Compound, Symmetry, Case, Method, Remark, Result, measured
HfCoSi, F-43m, "(110) surface, 8.1 Å film", GGA-PBEsol, -, magnetic moment per atom 0.00 μ_B/atom, -
HfTiSi4, F222, "neutral Si vacancy (10-fold site), 36-atom cell, from the pure elements", GGA-PBEsol, -, formation energy E_f 2.74 eV, -
SnSiC₂, #156, "Sn-site Sb (SbSn) (site 1 of 3), on 1 of 9 sublattice sites", GGA-PBEsol, -, substitutional energy 1.40 eV, -
Ti2WGe6, C222, "(001) surface, 13.4 Å film", GGA-PBEsol, -, γ_surf 1.69 J m⁻², -
tin antimonide, #53, -, PET-OMAD-S (machine-learned potential), -, V/N 27.6 A^3/atom, SnSb (Fm-3m): volume = 28.79 Å³/atom (diffraction)
NbTiSi₄(110) slab, #22, 8.3-Å-thick slab, GGA-PBE, doubtful: it includes the strain energy of another functional's geometry, γ_surf 2.38 J m⁻², -
Bi₅AlGa₄(100) slab, #44, 9.0-Å-thick slab, GGA-PBEsol, -, γ_surf 0.41 J m⁻², -
cesium chloride, -, "(110)-oriented film, roughly 8 Å in thickness, outermost Cs sites occupied by Tl", GGA-PBE, -, conduction band minimum below the vacuum level 3.70 eV, -
Cd₂SSe(112̄0) slab, #156, 8.6-Å-thick slab, GGA-PBEsol, -, IP 5.92 eV, -
SnGe₇, #8, "Sn-site As (AsSn), on 1 of 4 sublattice sites", GGA-PBEsol, -, substitutional energy 0.14 eV, -
CdZn3O4, P3m1, "Cu substituting for Zn (site 2 of 3), 1 in 12", GGA-PBEsol, -, net magnetic moment of the simulation cell (spin only) 1.062 μB; largest atomic spin magnetic moment 0.555 μB, -
PrPt4In, F-43m, "Pb substituting for In, 1 in 4", GGA-PBEsol, -, net magnetic moment of the simulation cell (spin only) 7.735 μB; largest atomic spin magnetic moment 1.833 μB, -